Simulation summary

pyrochlore KOs2O6 by vdW-DF3-opt2 -> local spin moment on Os 0.00 μB
β-pyrochlore CsOs2O6 by B3LYP -> local spin moment on Os 0.91 μB
LaOs2 (space group P6_3/mmc) by r2SCANh -> local spin moment on Os 0.21 μB
NaOsO3 (space group Pnma) by HSE06 -> local spin moment on Os 1.23 μB [measured: ordered moment = 1 μB (perovskite, for Os)]